{"formula": "Pt2Co13", "sg": "P-1, no. 2", "xc": "DFT (r2SCAN)", "average volume per atom [A^3/atom]": 12}
{"formula": "HgAs2", "sg": "P-3m1, no. 164", "xc": "r2SCAN+rVV10", "average volume per atom [A^3/atom]": 27}
{"formula": "HfGe2F8", "sg": "C2/m, no. 12", "xc": "r2SCAN+rVV10", "average volume per atom [A^3/atom]": 15}
{"formula": "Zr7Pd16InGa8", "sg": "Fm-3m", "xc": "DFT-PBEsol", "average volume per atom [A^3/atom]": 16}
{"formula": "Cd11Hg12SrO24", "sg": "C2/m, no. 12", "xc": "r2SCANh", "average volume per atom [A^3/atom]": 16}
{"formula": "Al4Fe3Mn", "sg": "I4/mmm, no. 139", "xc": "DFT (r2SCAN)", "average volume per atom [A^3/atom]": 13}
{"formula": "Sr3Bi2Se6", "sg": "Cmcm", "xc": "HSE06+D3", "average volume per atom [A^3/atom]": 28}
{"formula": "Bi3SbTe6", "sg": "R3m, no. 160", "xc": "r2SCAN+D4", "average volume per atom [A^3/atom]": 35}
{"formula": "CuMgInTe3", "sg": "P-4", "xc": "DFT (r2SCAN)", "average volume per atom [A^3/atom]": 31}
{"formula": "AlCuGeSe4", "sg": "I-4, no. 82", "xc": "DFT (r2SCAN)", "average volume per atom [A^3/atom]": 23}
{"formula": "α-MoO3", "sg": "Pnma, no. 62", "xc": "r2SCAN+U", "average volume per atom [A^3/atom]": 13, "lab value": "volume = 12.68 Å³/atom (293 K, diffraction)"}
{"formula": "NbTl2OF5", "sg": "I4mm, no. 107", "xc": "HSE06+D3", "average volume per atom [A^3/atom]": 21}
{"formula": "SnZn3Ba", "sg": "I4mm, no. 107", "xc": "DFT (r2SCAN)", "average volume per atom [A^3/atom]": 24}
{"formula": "Cu30Si2H", "sg": "P4/mmm", "case": "no spin", "xc": "DFT (r2SCAN)", "average volume per atom [A^3/atom]": 11}
{"formula": "BiLiS2", "sg": "R-3m, no. 166", "xc": "DFT (r2SCAN)", "average volume per atom [A^3/atom]": 22}
{"formula": "Bi4Ag3Ac3", "sg": "I-43d, no. 220", "xc": "DFT (r2SCAN)", "average volume per atom [A^3/atom]": 30}
{"formula": "Ru2BiO6", "sg": "P-31m, no. 162", "xc": "DFT (r2SCAN)", "average volume per atom [A^3/atom]": 13}
{"formula": "HfSe2I2", "sg": "C2/m", "xc": "HSE06+D3", "average volume per atom [A^3/atom]": 30}
{"formula": "Ca4N2HBr", "sg": "R-3m, no. 166", "xc": "DFT (r2SCAN)", "average volume per atom [A^3/atom]": 18}
{"formula": "MgBe3Si4N8", "sg": "P1", "case": "no spin", "xc": "DFT (r2SCAN)", "average volume per atom [A^3/atom]": 9}
{"formula": "SrAl2O4", "sg": "P6322", "xc": "DFT (r2SCAN)", "average volume per atom [A^3/atom]": 14, "lab value": "SrAl2O4 (P21): volume = 13.71 Å³/atom (diffraction)"}
{"formula": "RbSb2Se4", "sg": "P-1, no. 2", "xc": "r2SCAN+rVV10", "average volume per atom [A^3/atom]": 30}
{"formula": "GaSc3O6", "sg": "Ia-3, no. 206", "xc": "r2SCAN+rVV10", "average volume per atom [A^3/atom]": 11}
{"formula": "TcV3B4", "sg": "Imm2, no. 44", "xc": "DFT (r2SCAN)", "average volume per atom [A^3/atom]": 9}